Computed values

When SrPd3Ge2 in Imma is calculated with DFT (r2SCAN), the volume is 18.7 Å³/atom.
We ran DFT (r2SCAN) on CeEu3O6 in R-3 and found that its volume is 16.6 Å³/atom.
When Rb2CeCuCl8 in P-1 is calculated with r2SCAN+rVV10, the volume is 30.2 Å³/atom.
When BaMgTl in P4/nmm is calculated with DFT (r2SCAN), the volume is 34.2 Å³/atom.
When Ba3CaPu2O9 in P-3m1 is calculated with DFT (r2SCAN), the volume is 16.4 Å³/atom.
We ran r2SCAN+rVV10 on AsTe in P-3m1 and found that its volume is 26.7 Å³/atom.
We ran r2SCAN+rVV10 on La12Co5Pt in C2/m and found that its volume is 30.5 Å³/atom.
We ran DFT (r2SCAN) on Ag4Al5 in P-1 and found that its volume is 16.4 Å³/atom.
We ran DFT (r2SCAN) on AgVO3 in R-3 and found that its volume is 11.9 Å³/atom. In experiments on AgVO3 (C2/c), the volume is 14.08 Å³/atom (diffraction).
When VPd3 in Pmmn is calculated with DFT (r2SCAN), the volume is 14.5 Å³/atom. Experiment gives VPd3 (I4/mmm) a volume of 14.34 Å³/atom (diffraction).
We ran r2SCAN+U+rVV10 on LiV3I8 in R-3m and found that its volume is 32.1 Å³/atom.
We ran DFT (r2SCAN) on Y5SiS4 in I4/m and found that its volume is 22.0 Å³/atom.
When Rb2Ag2ZrS4 in C222 is calculated with r2SCAN+rVV10, the volume is 26.9 Å³/atom.
We ran DFT (r2SCAN) on BaAu2AlSn in P4/nmm and found that its volume is 24.5 Å³/atom.
When Sc3VFe8 in R3m is calculated with DFT (r2SCAN), the volume is 14.2 Å³/atom.
When Cs2(O2)F6 in P1 is calculated with DFT (r2SCAN), the volume is 20.2 Å³/atom.